We ran revTPSS on spinel In₂CdO₄ in Fd3̄m and found that its calculated bandgap is 1.02 eV. When ZrGeTe₄ in Cmc2₁ is calculated with r²SCAN+D4, the E_f is -0.60 eV per atom. In the lab, Ba3P3O10Cl (Pca21) shows a = 14.277, b = 5.597, c = 14.159 Å (293 K, diffraction, on the paper's own axes). We ran rVV10 on Ba3P3O10Cl in Pca21 and found that its cell length a is 14.301 Å, its cell length b is 5.615 Å and its unit-cell edge length c is 14.261 Å. In experiments on RuP2 (Pnnm), the band gap is 1.0 eV (powder, 300 K, handbook value). When marcasite-type RuP2 in Pnnm (on the r2SCAN structure) is calculated with mTASK, the calculated bandgap is 0.73 eV. As measured, Zr2Ni (I4/mcm) has a C33 of 144.8 GPa (single crystal, 293 K), a C44 of 23.99 GPa (single crystal, 293 K) and a C66 of 9.66 GPa (single crystal, 293 K). We ran LDA on C16 Zr2Ni in I4/mcm and found that its elastic stiffness coefficient c33 is 187 GPa, its elastic stiffness coefficient c44 is 30.6 GPa and its elastic stiffness coefficient c66 is 11.3 GPa. We ran PET-OMat (a learned potential that was trained on PBE), at its own relaxed structure and not DFT's on ErCl₃ in C2/m and found that its average volume per atom is 35.3 Å³/atom. We ran HSE06+D3 on TaBiO₄ in Pnna and found that its E_f is -2.27 eV per atom. Experimentally, MoC (hexagonal) has a Poisson's ratio of 0.204. When γ'-MoC is calculated with optB86b-vdW, the orientation-averaged shear modulus G is 141 GPa, the Young's modulus of a randomly oriented polycrystal is 372 GPa, the isotropic Poisson ratio ν is 0.320, the elastic stiffness coefficient c11 is 521 GPa, the elastic stiffness coefficient c12 is 165 GPa and the elastic stiffness coefficient c13 is 318 GPa. As measured, TiCoSn (F-43m) has a saturation moment per atom of 0.119 μB (C1_b half-Heusler). We ran r²SCAN+D4 on TiCoSn in F-43m (remark: in its own antiferromagnetic order) and found that its magnetic moment per atom is 0.00 Bohr magnetons per atom. When PtSb2 (Pa-3) is measured, the smallest direct gap is 0.4 eV. When pyrite-type PtSb₂ in Pa3̄ is calculated with HSEsol, the calculated smallest valence-to-conduction band separation at the same k-point is 0.36 eV. As measured, KBr (Fm-3m) has a C44 of 5.1 GPa (NaCl structure, 298 K, adiabatic). We ran PBE+D3 on NaCl-type KBr and found that its elastic stiffness coefficient c33 is 40.0 GPa, its elastic stiffness coefficient c44 is 4.7 GPa and its elastic stiffness coefficient c66 is 4.7 GPa. Experimentally, PtZr (Pm-3m) has a volume of 18.13 Å³/atom (diffraction). We ran HSE06+D3 on CrB-type PtZr and found that its average volume per atom is 18.1 Å³/atom.